thiospinel CuIr2S4 (Fd-3m): theory against experiment

### Highest zone-center phonon (calculated without LO-TO splitting)
| source | value | notes |
|---|---|---|
| r2SCAN meta-GGA | 406 cm⁻¹ | calculated |
| lab | 403 cm⁻¹ | cubic spinel (metallic), single crystal, 300 K, micro-Raman |